Computed values

At the r2SCAN meta-GGA level, HfWN2 (space group P-6m2, No. 187) (remark: doubtful: it includes the strain energy of another functional's geometry) shows a formation energy from the elements of -1.06 eV per atom. At the revPBE level, niobium(IV) oxide (space group I4_1/amd, No. 141) (remark: doubtful: it includes the strain energy of another functional's geometry) shows a formation energy from the elements of -2.37 eV per atom. Measurements on NbO2 (I41/a) find a formation enthalpy of -2.75 eV/atom (298 K, thermochemical tables). According to PBE+D3(BJ), InCuO (space group C2/c, No. 15) has a formation energy from the elements of -0.38 eV per atom. According to DFT-LDA, Pb3HgSe4 (space group R-3m, No. 166) (remark: doubtful: it includes the strain energy of another functional's geometry) has a formation energy from the elements of -0.37 eV per atom. At the DFT (PBEsol) level, GaInO3 (space group R-3c, No. 167) shows a formation energy from the elements of -1.71 eV per atom. At the SevenNet-l3i5 (machine-learned potential) level, Ba3Hf3Al2P2 (space group P-4m2, No. 115) (remark: doubtful: it relaxed to a cell whose proportions differ from the given one's by over 8%) shows a formation energy from the elements of -0.03 eV per atom. According to DFT (PBE), IrCu (space group Cmmm, No. 65) has a formation energy from the elements of 0.19 eV per atom. According to DFT (PBEsol), ordered CdS0.8Se0.2 (space group Cm, No. 8) has a formation energy from the elements of -0.60 eV per atom.